Simulation summary

ordered Ge0.75Si0.25O2 (space group C2/m), +1% uniaxial strain along [001]
functional: LAK
orientationally averaged effective hole mass (harmonic average): 1.339 m0
strain energy per atom: 0.586 meV atom⁻¹
σ (uniaxial, tension positive): 2.806 GPa

TaWTe4, sheet
functional: PBE
WF: 4.3 eV

Sr2TiNbO6 (space group P4/mmm), +1.5% biaxial strain in the (001) plane
functional: MACE-MPA-0 (machine-learned potential)
strain energy per atom: 6.025 meV atom⁻¹
mean in-plane stress (negative in compression): 4.808 GPa

Mg2NCl (space group R-3m), +1.5% shear strain between [11-20] and [1-100]
functional: PET-OMAD-S (machine-learned potential)
strain energy per atom: 0.800 meV atom⁻¹
shear stress: 1.244 GPa

zinc-blende MgO, on the lattice of ZnO
functional: PBE
calculated band gap: 3.5 eV
experiment: unstrained MgO (phase not stated): band gap 7.8 eV (bulk value, approximate)

HfGeSi2O8 (space group Imm2)
functional: GLLB-SC
orientationally averaged effective hole mass (harmonic average): 1.893 m0

Al2NP (space group R-3m), +1.5% uniaxial strain along [1-100]
functional: PET-OMat-S (machine-learned potential)
average volume per atom: 12 Å³/atom

ordered Hf0.5Zr0.25Ti0.25N (space group Cm), +3% biaxial strain in the (010) plane, other dimensions held
functional: PBE
calculated band gap: 0.0 eV

Ru2CTe (space group Pmn21), -1.6% biaxial strain in the (001) plane
functional: PET-OMAD-S (machine-learned potential)
average volume per atom: 15 Å³/atom

H2HfTeO6 (space group R-3)
functional: PBE
heat of formation: -1.5 eV per atom

CaZrO2S (space group P4/mmm)
functional: MACE-MPA-0 (machine-learned potential)
VRH shear modulus G: 41.07 GPa
VRH Young's modulus: 104.7 GPa
second-order elastic constant C11: 267.3 GPa
second-order elastic constant C12: 70.07 GPa
second-order elastic constant C13: 33.55 GPa
second-order elastic constant C33: 62.66 GPa

MnGa4 (space group Im-3m), -1.2% biaxial strain in the (001) plane
functional: PBEsol
mass per unit volume: 6.638 g/cm³
nearest-neighbor distance averaged over all atoms: 2.385 angstrom
shortest bond length from Mn to its first coordination sphere: 2.385 angstrom
largest Mn–ligand distance in the first coordination shell: 2.385 angstrom
out-of-plane strain ε_⊥ for the (001) orientation: 0.884 %

CoAuIn2 (space group Cmmm)
functional: PBE
cell length a: 5.537 angstrom
length of lattice vector b: 9.618 angstrom
lattice parameter c: 9.276 angstrom
mass per unit volume: 9.792 g/cm³
nearest-neighbor distance averaged over all atoms: 2.766 angstrom
shortest bond length from Au to its first coordination sphere: 2.769 angstrom

ZrS2, sheet
functional: HSE06@PBE
ionisation energy: 7.0 eV

Zn3P2 (space group Pn-3m)
functional: AM05
heat of formation: 0.0 eV per atom
experiment: Zn3P2 (P42/nmc): formation enthalpy -159 kJ/mol (298 K, relative to white phosphorus)

ZrTi3Si4 (space group Pm), -0.5% biaxial strain in the (001) plane
functional: PET-MAD-S 1.6 (machine-learned potential)
strain energy per atom: 0.677 meV atom⁻¹
mean in-plane stress (negative in compression): -1.392 GPa

K2NiCl4 (space group P4/mmm)
functional: optB88-vdW
remark: doubtful: it includes the strain energy of another functional's geometry
heat of formation: -1.7 eV per atom

Be5Zn (space group P6/mmm)
functional: vdW-DF-cx
remark: doubtful: the result may have an error that comes from the set-up or the analysis
second-order elastic constant C44: 209.9 GPa
Poisson's ratio (Voigt–Reuss–Hill average): 0.181
v_L (polycrystal): 10.67 km/s
aggregate shear-wave velocity V_S: 6.662 km/s
Debye temperature (elastic): 1039 K

SrZrO3 (space group Imma), -2.4% biaxial strain in the (001) plane
functional: PBE
cell length a: 5.716 angstrom
length of lattice vector b: 8.027 angstrom
lattice parameter c: 5.955 angstrom
mass per unit volume: 5.515 g/cm³
nearest-neighbor distance averaged over all atoms: 2.168 angstrom
shortest bond length from Zr to its first coordination sphere: 2.072 angstrom
experiment: unstrained SrZrO3 (Pnma): density 5.48 g/cm³

ordered W0.5Mo0.5STe (space group P-6m2), +4.5% biaxial strain in the (0001) plane
functional: PET-OMat-S+D3(BJ) (machine-learned potential)
average volume per atom: 22 Å³/atom

MgZnO2 (space group P4mm), -1.5% uniaxial strain along [001]
functional: vdW-DF-cx
calculated lowest direct band-gap energy E_dir: 3.084 eV
experiment: MgZnO2 (alloy, P63mc): band gap 4.5 eV (film)

Ga5AlP6 (space group P3m1), +1% uniaxial strain along [1-100], other dimensions held
functional: LDA
orientationally averaged effective hole mass (harmonic average): 0.241 m0

Cu6S4SeTe (space group P3m1)
functional: PBEsol
mass per unit volume: 5.409 g/cm³
nearest-neighbor distance averaged over all atoms: 2.244 angstrom
cell length a: 3.661 angstrom
lattice parameter c: 18.94 angstrom
mean bond length between the Cu site and its 4 nearest neighbours: 2.295 angstrom

Lu3NiO6 (space group Cmc21)
functional: PBE+U
largest local spin magnetic moment μ_spin: 2.040 μ_B